Simulation summary

Zr₃Pd₄Sb₂As₂ (I4̄2m) by HSE12 -> calculated E_gap 0.7 eV
L12 Fe₃Ge by DFT-PBEsol -> electronic DOS in a window of about ±0.4 eV centered on the Fermi energy 0.931 states/eV per atom, degree of spin polarisation around EF -52.17 %, highest spin magnetic moment among all atomic sites 2.120 μ_B [measured: ordered moment 2.2 μB (for Fe, by magnetisation measurements)]